Benchmark for Yb5Co4Si14 (P21/c)

Volume: calculated: r2SCAN 15.92 Å³/atom | measured: 15.66 Å³/atom (diffraction)